Calculated properties

Calculations on WMn2Sn (Fm-3m) with PET-MAD-S 1.6 (machine-learned potential) yield a mean atomic volume of 13.8 Å^3/atom. In experiments on WMn2Sn (Fm-3m), the volume is 15.75 Å³/atom (diffraction).
With DFT (r2SCAN), we obtain for W2MoO9 (P4/mmm) (at a pressure of 4 GPa) a volumetric strain of -1.555 %.
With PET-OMat-S+D3(BJ) (machine-learned potential), we obtain for Na2Sb4O11 (R-3c) (biaxially strained by +2% in the (10-10) plane) a strain energy per atom of 6.591 meV/atom and an average in-plane stress (tensile positive) of 4.307 GPa.
With DFT (PBEsol), we obtain for A15 triniobium aluminide a lattice constant a of 5.144 Å, a theoretical density of 7.459 g/cm³ and a nearest-neighbor distance averaged over all atoms of 2.648 Å. Experiment gives it a = 5.187 Å (A15, pressed powder fired in helium) and a density of 7.272 g/cm³ (X-ray).
With RPBE+D3, we obtain for kesterite CZTSe a mean atomic volume of 23.1 Å^3/atom. Experimentally, Cu2ZnSnSe4 (I-42m) has a volume of 22.93 Å³/atom (diffraction).
With DFT (PBE), we obtain for LaYTa2O8 (P2) (ε_[010] = -0.5%, uniaxial) a longest La bond length in the first coordination shell of 2.665 Å.
Calculations on β-gallium(II) sulfide (biaxially strained by +0.8% in the (0001) plane) with HSE06@PBE yield a calculated band gap of 2.17 eV. Experimentally, unstrained GaS (beta polytype, hexagonal, P63/mmc) has a band gap of 2.59 eV (77 K).
Calculations on KSn2NF2 (P-6m2) (at a pressure of 2 GPa) with DFT (PBEsol) yield a lattice constant a of 3.368 Å, a length of lattice vector c of 10.13 Å, a theoretical density of 5.483 g/cm³, a nearest-neighbor distance averaged over all atoms of 2.504 Å and an average N-site bond length (6 nearest neighbors) of 2.461 Å.
Calculations on WC-type tantalum arsenide with optB88-vdW (remark: without LO-TO splitting) yield a maximum zone-center phonon frequency (no LO-TO splitting) of 241 1/cm. As measured, TaAs (non-centrosymmetric body-centred tetragonal, I41md) has a highest zone-centre phonon of 260.9 cm⁻¹ (single crystal, 300 K, polarized Raman scattering).
Calculations on GaAlNP (P3m1) with PET-MAD-S 1.6 (machine-learned potential) yield a mean atomic volume of 15.0 Å^3/atom.
With GFN1-xTB (tight binding), we obtain for osbornite (titanium mononitride) a bulk elastic modulus of 238 GPa. As measured, it has a bulk modulus of 325 GPa (cubic).
With LAK, we obtain for In2GaS3 (Immm) a mean density of states in a window of roughly ±0.2 eV centred on E_F of 0.254 states/eV per atom.
With PET-OMat-S (machine-learned potential), we obtain for MnAu2 (I4/mmm) a mean atomic volume of 16.9 Å^3/atom.
With PET-OMAD-S (machine-learned potential), we obtain for GaP (R-3m) (+1% biaxial strain in the (11-20) plane) a strain energy per atom of 2.056 meV/atom and an average in-plane stress (tensile positive) of 1.591 GPa.
Calculations on W3CrO12 (Pmm2) with DFT (PBE) yield a theoretical density of 5.902 g/cm³, a nearest-neighbor distance averaged over all atoms of 1.788 Å, a lattice constant a of 5.254 Å, a lattice constant b of 10.53 Å, a length of lattice vector c of 4.048 Å and an average Cr-site bond length (5 nearest neighbors) of 1.763 Å.
With DFT (PBEsol), we obtain for Y3ScIn4Ga4N12 (P3m1) (using the Y3ScIn4Al4N12 cell parameters) (remark: without LO-TO splitting) a maximum zone-center phonon frequency (no LO-TO splitting) of 629 1/cm.